[r2SCAN] trigonal In2GaN3 (space group P-3m1, No. 164), at 20 GPa (remark: without LO-TO splitting): highest Γ-point phonon frequency = 660 cm^-1
[r²SCAN+D3(BJ)-ATM] orthorhombic Hf2SnTiO8 (space group Cmm2, No. 35): cell volume per atom = 11.9 Å^3/atom
[HSE06] hexagonal Ti2BP (space group P63/mmc, No. 194): cell volume per atom = 13.2 Å^3/atom
[r2SCAN] orthorhombic Ti2TaMoSi4 (space group Pmm2, No. 25): calculated density = 6.693 g/cm^3, average nearest-neighbor distance = 2.612 Å, a = 3.005 Å, b-axis lattice constant = 8.075 Å, c-axis lattice parameter = 4.958 Å, mean distance d_avg of the 12 nearest atoms from the Ta site = 2.792 Å
[EAM (force field)] hexagonal Pt (space group P63/mmc, No. 194): cell volume per atom = 15.6 Å^3/atom [experimental value: Pt (Fm-3m): volume 15.09 Å³/atom (diffraction)]
[PBEsol] rhombohedral Mg2Hg2ZnSe5 (space group R3m, No. 160) (remark: doubtful: the gap is so narrow that the bands may be inverted): orientationally averaged effective hole mass (harmonic average) = 0.096 m_0
[HSE06] tetragonal AlHf4N4 (space group I4/m, No. 87): cell volume per atom = 12.2 Å^3/atom
[r²SCAN+D4] Al5N2P2As (space group Imm2): cell volume per atom = 15.9 Å^3/atom
[PBEsol+DMFT] orthorhombic Hf2ZrTa3Ti6 (space group Cmmm, No. 65): max. long-lived d moment (PM state) = 0.234 Bohr magnetons, largest instantaneous d-shell magnetic moment = 1.642 Bohr magnetons, quasiparticle mass enhancement factor m*/mb = 1.137
[PET-OMat-S (machine-learned potential)] tetragonal VAu (space group P4/mmm, No. 123): cell volume per atom = 15.7 Å^3/atom
[HSE06] orthorhombic Ag2CdHfS2Te2 (space group Fmm2, No. 42): cell volume per atom = 29.1 Å^3/atom
[r2SCAN] orthorhombic La2Al3Sn (space group Pmm2, No. 25): λ = 0.410, electron mean free path at 300 K = 5.949 nm
[LDA+U] tetragonal KCoO2 (space group P4/nmm, No. 129) (remark: not the ground state): calculated Eg = 0.81 eV
[r2SCAN] Ti4InMgC2 (space group P-6m2): calculated density = 4.828 g/cm^3, average nearest-neighbor distance = 2.354 Å, a = 3.112 Å, c-axis lattice parameter = 14.55 Å, mean distance d_avg of the 12 nearest atoms from the Mg site = 3.137 Å
[PBEsol] Y6C3Se2S (space group C2/m), +1.5% biaxial strain in the (001) plane (remark: without LO-TO splitting): highest Γ-point phonon frequency = 439 cm^-1
[PBEsol] NaCl-type CdSe, -1% biaxial strain in the (001) plane: lowest optical phonon frequency at Γ (imaginary shown as negative) = 83.69 cm^-1
[MACE-MPA-0 (machine-learned potential)] monoclinic Sr3Mg2CoO6 (space group C2, No. 5): cell volume per atom = 15.7 Å^3/atom
[r2SCAN] trigonal Sc3N2 (space group P-3m1, No. 164): cell volume per atom = 14.1 Å^3/atom
[LDA] CaZr2Pd2 (space group I4/mmm): cell volume per atom = 21.9 Å^3/atom
[r2SCAN] monoclinic CsRbPb2F6 (space group Pm, No. 6): lowest optical phonon frequency at Γ (imaginary shown as negative) = 10.26 cm^-1, average high-frequency dielectric constant = 2.447, isotropically averaged refractive index n(λ → ∞) = 1.565
[PBEsol] tetragonal SrCuTeF (space group P4/nmm, No. 129), -1.2% uniaxial strain along [100] (remark: without LO-TO splitting): highest Γ-point phonon frequency = 275 cm^-1
[PBEsol] tetragonal Ni3Ge (space group I4/mmm, No. 139): lowest optical phonon frequency at Γ (imaginary shown as negative) = 188.1 cm^-1
[r2SCAN] hexagonal Ta2PtAl3 (space group P63/mmc, No. 194): calculated density = 11.47 g/cm^3, average nearest-neighbor distance = 2.628 Å, a = 5.162 Å, c-axis lattice parameter = 8.002 Å, mean distance d_avg of the 6 nearest atoms from the Pt site = 2.518 Å
[r2SCAN] triclinic Zn2GeSiSbP3 (space group P1, No. 1) (remark: doubtful): average electron effective mass = 0.38 m_0